Computed values

At the r²SCAN level, Hg₃CoTi₄ [#123] shows a volume of 17.4 Å³ per atom.
According to r²SCAN, layered LiNiO2 [R-3m] (at 2 GPa) has a volume of 8.2 Å³ per atom.
At the r²SCAN level, Nb₂NiLaO₇I [#123] shows a volume of 14.8 Å³ per atom.
According to r²SCAN, MoMg₃N₄ [#31] (biaxially strained by +1.5% in the (010) plane) has a volume of 13.0 Å³ per atom.
According to LAK, HgRbBr₃ [#221] has a volume of 36.0 Å³ per atom.
According to r²SCAN, GaAlIn₂Se₆ [#1] has a volume of 27.5 Å³ per atom.
According to rVV10, MoV₂Se₆ [#2] has a volume of 21.1 Å³ per atom.
According to r²SCAN, ZnV₃N₂ [#194] has a volume of 10.6 Å³ per atom.
At the HSE level, CaTiAs2O8 [C2/m] shows a volume of 13.3 Å³ per atom.
According to rev-vdW-DF2, MoVS₂Se₂ [#12] has a volume of 18.7 Å³ per atom.
According to BEEF-vdW, L12 Pd₃V (+4.5% [001] uniaxial strain) has a volume of 15.4 Å³ per atom. In experiments on unstrained Pd3V (I4/mmm), the volume is 14.34 Å³/atom (diffraction).
At the PET-OMat-S (machine-learned potential) level, Cu₃N [#221] shows a volume of 13.8 Å³ per atom. When it is measured, the volume is 13.87 Å³/atom (diffraction).
At the MACE-MPA-0+D3(BJ) (machine-learned potential) level, C₄H₉NS₃ [#19] (remark: doubtful: it relaxed to a cell whose proportions differ from the given one's by over 8%) shows a volume of 11.7 Å³ per atom.
According to PET-OMAD-S (machine-learned potential), AgNi₂Sc₃ [#123] (biaxially strained by -2.4% in the (100) plane) has a volume of 16.2 Å³ per atom.
At the PET-OMat-S (machine-learned potential) level, NbGaO₄ [#30] shows a volume of 11.2 Å³ per atom. Measurements on NbGaO4 (C2) find a volume of 12.59 Å³/atom (diffraction).
At the rVV10 level, gray As [R-3m] shows a volume of 23.8 Å³ per atom. As measured, it has a volume of 21.30 Å³/atom (4 K, diffraction).